At the DFT (r2SCAN) level, sulfur on the oxygen site (S(O)) (4-fold site) in Ti₃O₄ (space group I4/mmm, no. 139) (1 of 20 replaced) shows a density of states within about 0.4 eV of the Fermi energy of 0.400 states/eV per atom.

According to DFT (PBEsol), a (11-20) film of SrAlSiH (roughly 8 Å in thickness, outermost H sites occupied by F) has a geometric thickness (center to center of the outermost atoms) of 8.583 Å and a distance from a substituted site to the nearest host atom in the film of 1.754 Å.

At the r2SCAN+D3(BJ) level, HfSn₂S₆ (space group C2/m, no. 12) shows a mean interatomic distance between tin and its 6 nearest neighbouring atoms of 2.567 Å.

At the DFT (r2SCAN) level, SnGeSb₃O₁₀ (space group C2, no. 5) (remark: doubtful: the average over energy may be far from the value at the Fermi level itself, and can even change the other way) shows a density of states within about 0.4 eV of the Fermi energy of 0.175 states/eV per atom.

At the HISS level, a Sc₂S₂Te(010) slab (space group Immm, no. 71) (7.6 Å thin film) shows a valence band maximum below the vacuum level of 6.10 eV.

According to DFT (r2SCAN), Sr4Mg3 (space group I4/mmm) has a density of states within about 0.2 eV of the Fermi energy of 0.870 states/eV per atom.

According to DFT (r2SCAN), silicon on the carbon site (Si(C)) (site 2 of 2) in Lu₄B₃C₄ (space group P2/m, no. 10) (1 of 16 replaced) has a ΔE_sub of 3.37 eV.

At the hybrid DFT (HSE06) level, the (110) surface of Sc5ZrRh4 (space group P4/mmm) (6.8 Å film) shows a work function Φ of 3.83 eV.

At the DFT (r2SCAN) level, Ag3PTe4 (space group Pmn21) shows a formation enthalpy of 0.00 eV/atom.

According to r2SCAN+D3(BJ)-ATM, Zr₈ZnCd₃O₂ (space group P1, no. 1) (remark: doubtful: it includes the strain energy of another functional's geometry) has a formation enthalpy of -0.92 eV/atom.

According to HISS, a Sn₆S₂SeTe₃(010) slab (space group C2/m, no. 12) (12.9 Å thin film) has a valence band maximum below the vacuum level of 4.84 eV.

At the hybrid DFT (HSE06) level, a (11-20) film of PtAg₃ (around 8 Å thick, {110} surface in the parent cubic setting, substitutional Mg on the outermost Ag sites) shows a work function Φ of 3.56 eV.

According to DFT (LDA), cadmium on the aluminum site (Cd(Al)) in Zr₂InAl (space group P4/mmm, no. 123) (1 of 8 replaced) has a density of states within about 0.4 eV of the Fermi energy of 0.691 states/eV per atom.

At the DFT (PBEsol) level, a (110) film of TaNbSi (film thickness ca. 9 Å, Miller indices {112} in the underlying tetragonal lattice, W substitution at the outermost Ta positions) shows a work function Φ of 4.16 eV.

At the DFT (r2SCAN) level, Sr₄Al₅Ga (space group Amm2, no. 38) shows a K0 of 37 GPa.

According to hybrid DFT (HSE06), a BaAuBiSe₃(010) slab (space group P2₁/m, no. 11) (4.2 Å thin film) (remark: doubtful: the cells may differ in a second way, such as a distortion that only some of them made, so their differences needn't come from the stated change) has a calculated lowest direct band-gap energy E_dir of 2.186 eV.

According to DFT (r2SCAN), zinc on the nickel site (Zn(Ni)) in MoNi₂Cu (space group P4/mmm, no. 123) (1 of 16 replaced) has a cell length a of 2.600 Å, a lattice parameter c of 7.099 Å, an average distance from the dopant site to its 12 nearest neighbors of 2.602 Å and a relative change in mean atomic volume of 0.685 %.

At the DFT (r2SCAN) level, HfAgZn₁₄ (space group Amm2, no. 38) shows a cell length a of 8.444 Å, a unit cell dimension b of 6.285 Å and a lattice parameter c of 9.142 Å.

At the DFT (LDA) level, La substituting for Sr in Sr2Au4Ge3Sb (space group C222) (1 in 6) shows a density of states within about 0.4 eV of the Fermi energy of 0.381 states/eV per atom.

According to MACE-MPA-0 (machine-learned potential), a neutral vacancy on the selenium sublattice (V(Se)) in clausthalite (lead(II) selenide) (Pb-rich case, periodic cell with 32 atoms) has a formation energy E_f of 0.85 eV.

According to DFT (r2SCAN), a Ca₄Sn₂N(001) slab (space group I4₁/amd, no. 141) (21.5 Å thin film) has a mean nearest-neighbour distance of 2.633 Å, a film thickness measured between the outermost atomic centers of 19.36 Å and a shortest interatomic distance of 2.275 Å.

According to DFT (r2SCAN), a neutral vacancy on the platinum sublattice (V(Pt)) in Pt₂NiGa (space group P4/mmm, no. 123) (periodic cell with 32 atoms) has an average outward displacement of the defect's nearest neighbors of -0.065 Å and a largest atomic shift in the host crystal of 0.133 Å.

At the hybrid DFT (HSE06) level, a neutral F vacancy (site 1 of 3) in Rb4KF5 (space group Immm) (30-atom cell) shows a calculated largest energy gap near the Fermi level of 6.015 eV, a calculated ε(lowest unoccupied) − ε(highest occupied) of 0.671 eV, a total magnetic moment per cell of 1 μ_B and a largest atomic spin magnetic moment of 0.021 μ_B.

According to DFT (PBEsol), CaMoO4 (space group I41/amd) has an average volume per atom of 14.7 Å3/atom. When CaMoO4 (I41/a) is measured, the volume is 12.98 Å³/atom (diffraction).